With PBEsol, we obtain for cubic Cu4OS in No. 215 (+2% [111] uniaxial strain, lateral dimensions fixed) an energy difference ΔE with respect to the unstrained lattice of 1.676 meV atom⁻¹ and a σ (uniaxial, tension positive) of 1.936 GPa. As measured, unstrained PbSnO3 (Fd-3m) has a band gap of 2.8 eV (powder, UV-vis diffuse reflectance). With PBEsol, we obtain for cubic PbSnO3 in No. 221 (with the lattice vectors of PbTiO3) a computed minimum direct band gap of 2.928 eV. Calculations on an ultrathin sheet of MoTe2 with HSE06 yield a computed band-gap energy of 1.53 eV. Calculations on tetragonal TiNbN2 in No. 123 (+2.4% (110) biaxial strain) with PBEsol yield a computed band-gap energy of 0.00 eV.